Calculated properties

At the WC level, PbTe (Fm-3m) (at p = 4 GPa) shows a volume of 31.5 Å3/atom. When PbTe (Fm-3m) at ambient pressure is measured, the volume is 33.73 Å³/atom (diffraction). At the LDA level, Li2SbVO6 (R-3) (remark: doubtful) shows an average electron effective mass of 1.41 m0. According to PBE+D3(BJ), LiCuBr<sub>2</sub> (P-4m2) (+1.5% (001) biaxial strain) has a volume of 21.9 Å3/atom. At the PBEsol level, KSbO<sub>3</sub> (R-3) (lattice parameters set to AgSbO<sub>3</sub> values) shows a theoretical minimum direct band gap of 3.101 eV. At the PBEsol level, Pb<sub>2</sub>ZrNbO<sub>6</sub> (P4mm) shows a volume of 13.9 Å3/atom. According to PBEsol, SnSSe (Cc) has an E − E(I212121 ordering) of -0.380 meV atom⁻¹. At the LDA (VWN) level, Nb₂WCN₂ (I4mm, tetragonal) shows a DOS near E<sub>F</sub> (about ±0.2 eV) of 0.432 states/eV per atom. At the PBEsol level, Os4Li3Si3 (C2/m) shows an average of the 12 shortest interatomic distances from the Li site of 2.602 Å. At the PBE level, SnTiN<sub>2</sub> (Ima2) shows an average electron effective mass of 0.50 m0. According to PBE, InGaAl₂O₆ (R3, no. 146) has a length of lattice vector a of 5.053 Å, a lattice parameter c of 13.72 Å, a D<sub>calc</sub> of 5.491 g cm⁻³, a mean nearest-neighbour distance of 1.930 Å, a shortest Al–neighbor distance in the first coordination shell of 1.883 Å and a first-shell Al bond distance (max.) of 2.011 Å. At the LDA level, HfZr<sub>3</sub>Se<sub>8</sub> (P-4m2) (at p = 2 GPa) shows a volume of 22.2 Å3/atom. According to CHGNet 0.3.0 (machine-learned potential), CsScMoWO<sub>8</sub> (P3m1) has a volume of 21.5 Å3/atom. At the r2SCAN level, AuAgGa<sub>4</sub> (Pmn2<sub>1</sub>) (remark: doubtful: it includes the strain energy of another functional's geometry) shows an E<sub>f</sub> of 0.01 eV per atom. According to PBE, PrTiO<sub>3</sub> (R-3c) (-2% (0001) biaxial strain) has a magnetic moment per atom of 0.49 μB per atom. When unstrained PrTiO3 (phase not stated) is measured, the saturation moment per atom is 0.1 μB (4.2 K, net moment of non-collinear magnetic structure, magnetization). According to PBE+D3(BJ), SnTaSe4 (P-3m1) has a theoretical band gap of 0.00 eV. At the PBE level, HfGa<sub>8</sub> (I4/mmm) shows a theoretical band gap of 0.00 eV.